Formula, Space group, Case, Theory, Remark, Result, experimental value
SbI3Cl6, C2/m, "temperature: 300, doping: 20", scattering in proportion to the density of states in r2SCAN with spin-orbit coupling, -, "thermoelectric power for 10²⁰ electrons/cm³ at 300 K assuming a relaxation time inversely proportional to the density of states -201 μV K⁻¹; S (p = 10²⁰ cm⁻³, T = 300 K, τ⁻¹ ∝ DOS) 278 μV K⁻¹", -
orthorhombic Ga₂PdY, "Cmcm, #63", -, r2SCAN meta-GGA, -, shear modulus of elasticity 55 GPa; Young's modulus 141 GPa, -
tetragonal SnBeK₂Te₄, "I4̄2m, #121", -, r2SCAN+rVV10, -, magnetic moment 0.00 Bohr magnetons per atom, -
BaAl2As2O7, R32, -, r2SCAN meta-GGA, -, ΔHf -2.54 eV per atom, -
monoclinic AlRbGe₂O₆, "C2/m, #12", -, r2SCAN meta-GGA, -, volumetric mass density 4.10 g/cm^3; E_hull (compound itself excluded from the hull) 43 meV atom⁻¹; E_coh 5.15 eV per atom, -
monoclinic MnLiO₂, "Cm, #8", -, r2SCAN+U+rVV10, -, atomic volume 9.2 Å³ per atom, MnLiO2 (Pmmn): volume = 9.23 Å³/atom (diffraction)
Ni4GeAs3, P63/mmc, -, r2SCAN meta-GGA, -, magnetic moment 0.00 Bohr magnetons per atom, -
orthorhombic AlRhY, "Pnma, #62", -, GGA-PBE, -, ΔHf -0.91 eV per atom, -
tetragonal NiSrSi₃, "I4mm, #107", -, r2SCAN meta-GGA, -, ΔHf -0.45 eV per atom, -
rhombohedral RhFeO₃, "R3c, #161", -, r2SCAN with spin-orbit coupling in second variation, -, orbital magnetic moment of the most magnetic atom (r2SCAN) 0.017 μB, -
tetragonal MgY₂S₃F₂, "I4/mmm, #139", -, r2SCAN meta-GGA, -, volumetric mass density 4.11 g/cm^3; E_hull (compound itself excluded from the hull) 64 meV atom⁻¹; E_coh 5.45 eV per atom, -
inverse trirutile Cr2WO6, P42/mnm, -, HSE06 hybrid DFT, -, ΔHf -2.25 eV per atom, -
tetragonal VCs₂Br₆, "I4/mmm, #139", -, r2SCAN+U, -, volumetric mass density 4.22 g/cm^3; E_hull (compound itself excluded from the hull) 9 meV atom⁻¹, -
triclinic CoO(OH)·H₂O, "P1, #1", -, r2SCAN+rVV10, -, theoretical Eg^dir 2.14 eV, -
orthorhombic Ir₂Sm₃Si₂, "Cmcm, #63", -, r2SCAN meta-GGA, -, ΔHf -1.02 eV per atom, -
rhombohedral Mg₄Li₆O₇, "R3̄m, #166", -, r2SCAN meta-GGA, -, ΔHf -2.42 eV per atom, -
NbMoO5, P-1, -, r2SCAN meta-GGA, -, atomic volume 13.5 Å³ per atom, -
trigonal V₂BaCl₆, "P3̄1m, #162", -, r2SCAN+U, the magnetic order is undecided, magnetic moment 0.67 Bohr magnetons per atom, -
Ba2Be3O5, P321, -, r2SCAN meta-GGA, -, incompressibility 102 GPa, -
cubic KGeBr₃, "P2₁3, #198", -, "PET-MAD, harmonic (on a structure that the potential relaxed and DFT didn't)", -, "lowest Γ-point optical phonon frequency from a machine-learned potential (negative if imaginary) 20 cm⁻¹; ω_max(Γ) (MLIP, no LO-TO splitting) 220 cm⁻¹; minimum phonon frequency over cell-doubling q-points with a machine-learned interatomic potential (negative values denote imaginary frequencies) 11 cm⁻¹; frequency of the most unstable phonon mode with a machine-learned interatomic potential (negative, or 0 if all modes are stable) 0 cm⁻¹; maximum phonon frequency (machine-learning potential) 225 cm⁻¹; first moment of the normalised phonon DOS from a machine-learned potential 92 cm⁻¹", -
K2CuNbSe4, Fddd, -, GGA-PBE, -, atomic volume 30.4 Å³ per atom, -
tetragonal ZnMnBaP₂, "P4/nmm, #129", -, r2SCAN meta-GGA, -, atomic volume 21.3 Å³ per atom, -
rhombohedral Au₃Cs₃SbAs, "R3m, #160", -, HSE06 hybrid DFT, -, theoretical band gap Eg 1.75 eV, -
α-HIO₃, -, -, HSE06 hybrid DFT, -, theoretical Eg^dir 4.60 eV, -